Calculations on the (110) surface plane of tetragonal ordered IrIn0.5Ga0.5 (P4/mmm) (film 8.4 angstroms in thickness) with DFT (PBEsol) yield a vacuum work function of 4.9 eV. Calculations on a Sb dopant on a Bi site (Sb_Bi) in tetragonal BiIn2Pt9 (P4/mmm) (1 out of 4) with r2SCAN-L yield a DOS near E_F (about ±0.4 eV) of 0.511 states/eV per atom. Calculations on a neutral Ag monovacancy (V_Ag) (13-fold site) in hexagonal Ag7Pd2 (P-62m) (simulation box of 27 atoms) with HSE06 hybrid DFT (remark: doubtful) yield a DOS near E_F (about ±0.4 eV) of 0.214 states/eV per atom. With TM, we obtain for the (10-10) surface plane of hexagonal Rh3W (P63/mmc) (film 14.1 angstroms in thickness) a DOS near E_F (about ±0.2 eV) of 0.846 states/eV per atom. Calculations on a neutral C interstitial in Au2Cu3Zn3 (Pmmm) (32-atom cell) with N12 yield a DOS near E_F (about ±0.4 eV) of 0.269 states/eV per atom. Calculations on neutral H at an interstitial site (H_i) in rhombohedral Pd3Se8 (R-3) (simulation box of 44 atoms) with r2SCAN+rVV10 yield a DOS near E_F (about ±0.4 eV) of 0.540 states/eV per atom. Calculations on the (100) surface plane of tetragonal HfYSb (P4/nmm) (film 8.5 angstroms in thickness) with optB86b-vdW yield a DOS near E_F (about ±0.2 eV) of 1.163 states/eV per atom. Calculations on a neutral Zn monovacancy (V_Zn) (site 3 of 3) in monoclinic Zn3Pd (C2/m) (32-atom supercell, Pd-rich conditions) with DFT (PBEsol) (remark: doubtful) yield a formation energy of 0.4 eV. With DFT-LDA, we obtain for a La dopant on a Pu site (La_Pu) in hexagonal Fe3PuB2 (P6/mmm) (doped with 16.7% lanthanum) a DOS near E_F (about ±0.4 eV) of 1.218 states/eV per atom, a near-E_F spin polarization of 54.39 %, a net spin magnetisation per cell of 13.12 Bohr magnetons and a maximum local spin moment of 3.822 Bohr magnetons. With r2SCAN+SOC, we obtain for the (100) surface plane of monoclinic MoTa2 (C2/m) (film 12.0 angstroms in thickness) (remark: doubtful: it includes the strain energy of another functional's geometry) a surface formation energy of 3.2 J m⁻². Calculations on a Ga dopant on a Si site (Ga_Si) in cubic Al3Fe2Si (Fd-3m) (1 out of 4) with DFT-LDA (remark: doubtful: it includes the strain energy of another functional's geometry) yield an energy of substitution of 1.0 eV. With MS2, we obtain for hexagonal MoNb3N4 (P-6m2) a DOS near E_F (about ±0.4 eV) of 0.333 states/eV per atom. With HSE06 hybrid DFT, we obtain for the (010) surface of SnSi3CGe3 (Amm2) (8.2 Å film) a calculated energy gap of 0.0 eV. Calculations on a neutral Mo monovacancy (V_Mo) (14-fold site) in monoclinic Mo3Zr2Si4 (P21/c) (36-atom supercell, referenced to the pure elements) with DFT (PBEsol) yield a formation energy of 2.0 eV. Calculations on a Sr dopant on a Pb site (Sr_Pb) in beta-plumbic oxide (P42/mnm) (1 out of 8) with PBEsol+SOC yield a net spin magnetisation per cell of 2 Bohr magnetons, a maximum local spin moment of 0.439 Bohr magnetons and a magnitude of the largest atomic orbital magnetic moment of 0.003 Bohr magnetons. With HSE06 hybrid DFT, we obtain for the (010) surface plane of monoclinic ordered CdS0.75Te0.25 (Cm) (film 4.2 angstroms in thickness) an average nearest-neighbor distance ⟨d_NN⟩ of 2.499 Å, a distance between the top and bottom atomic planes of the slab of 3.612 Å and a separation of the closest pair of atoms of 2.461 Å. With SevenNet-l3i5 (machine-learned potential), we obtain for the (100) surface plane of monoclinic RuPS (P21/c) (film 5.3 angstroms in thickness) a surface formation energy of 0.9 J m⁻². Calculations on NaRaIrH6 (F-43m) with r2SCAN+rVV10+SOC (remark: doubtful) yield a m_h* (harmonic average over directions) of 5.799 m_e. Calculations on In substituting for Sc in rock-salt ScSe (Fm-3m) (1 in 16) with DFT (PBEsol) yield a lattice parameter along the a axis of 5.439 Å, a ⟨d_NN⟩ (dopant site, 6-fold coordination) of 2.782 Å and a change in average atomic volume of 2.395 %. With DFT-LDA, we obtain for orthorhombic Al3Tl6Ag2MgCa3 (F222) a calculated energy gap of 0.0 eV. Calculations on the (100) surface plane of tetragonal CoRhSrSi2 (I-4m2) (film 4.0 angstroms in thickness) with DFT (PBEsol) yield a surface formation energy of 1.7 J m⁻². Calculations on a neutral W monovacancy (V_W) in cubic WK3S4 (I-43m) (32-atom supercell, referenced to the pure elements) with r2SCAN-L (remark: doubtful: it includes the strain energy of another functional's geometry) yield a formation energy of 4.1 eV. With r2SCAN meta-GGA, we obtain for Cd substituting for Al (site 2 of 2) in GaAl3N4 (P-4m2) (1 in 24) a calculated maximum gap around the Fermi energy of 3.360 eV and a calculated E_gap (HOMO-LUMO) of 0.000 eV. In the lab, Al0.75Ga0.25N (alloy, wurtzite, P63mc) shows a band gap of 5.25 eV (film, 300 K, deep-UV photoluminescence). With r2SCAN meta-GGA, we obtain for a (010)-oriented film of Pd2Nb (thickness ≈ 10 Å, Pt substituted for the outermost Pd) a vacuum work function of 4.7 eV.